{"formula": "BiSbSe3", "case": "sheet, +1.2% biaxial strain in its plane", "xc": "PET-MAD-S 1.6+D3(BJ) (machine-learned potential)", "remark": "without LO-TO splitting", "highest Γ-point phonon frequency [1/cm]": 200}
{"formula": "lithium chloride", "sg": "I4/mmm, tetragonal", "xc": "rev-vdW-DF2", "remark": "without LO-TO splitting", "highest Γ-point phonon frequency [1/cm]": 274, "lab value": "LiCl (Fm-3m): highest zone-centre phonon 201 cm⁻¹ (film, far-infrared transmission)"}